monoclinic W₄CuAgGa₂ in Pm, (001) plane strained biaxially by +1.5% by r²SCAN+SOC => calculated Eg 0.0 eV
He in Fm-3m by DD-r²SCANH => calculated Eg 28.5 eV
tetragonal PbHfN₂ in P4/nmm by PET-OMat-S (machine-learned potential) => atomic volume 16 Å³/atom
orthorhombic WTi₂Si₃ in Amm2 by PET-OMat-S (machine-learned potential) => atomic volume 14 Å³/atom
Zn3In2Se6 in R3, +0.75% uniaxial strain along [11-20] by DFT-PBEsol => average electron effective mass 0.09 m_e
tetragonal Y₃O₄Br in P4/mmm by DFT-PBEsol => atomic volume 17 Å³/atom
trigonal La₆Co₂Pd in P3̄1m, P3̄1m ordering, 33% unlike pairs by MACE-MPA-0 (machine-learned potential) => configurational energy relative to the ordered P3̄1m structure containing 67% unlike pairs 6.864 meV atom⁻¹
NiSi2 in Pnnm by N12 => atomic volume 13 Å³/atom; vs experiment: NiSi2 (Fm-3m): volume 13.17 Å³/atom (diffraction)
MgScNO in Pbcm by DFT-PBEsol => Hill shear modulus 66.09 GPa, Hill-averaged Young's modulus 172.4 GPa, ν (Hill average) 0.304, polycrystalline longitudinal sound velocity 8.354 km/s, isotropic aggregate VS 4.429 km/s
Mn3Co4Pd in P-4m2 by rev-vdW-DF2 (remark: doubtful: it includes the strain energy of another functional's geometry) => E_f 0.1 eV/atom
Pb3Si13 in R3m, +3% uniaxial strain along [0001] by hybrid DFT (HSE06) => calculated Eg 0.0 eV
tetragonal TaAg₃ in P4/nmm by hybrid DFT (HSE06) => average DOS within approximately ±0.2 eV of the Fermi level 0.373 states/eV per atom
cubic MgLuCu₂ in Fm3̄m by r²SCAN+D4 => atomic volume 17 Å³/atom
hexagonal V₂GaSi in P6₃/mmc by PBEsol+DMFT => calculated Eg 0.0 eV
tetragonal LuSbO₄ in I4₁/amd by hybrid DFT (HSE06) => ρ_calc 6.988 g/cm3, cell length a 7.152 Å, c-axis lattice parameter 6.703 Å
orthorhombic Sr₄PdCu₃ in Pmm2 by DFT (r2SCAN) => E_f -0.2 eV/atom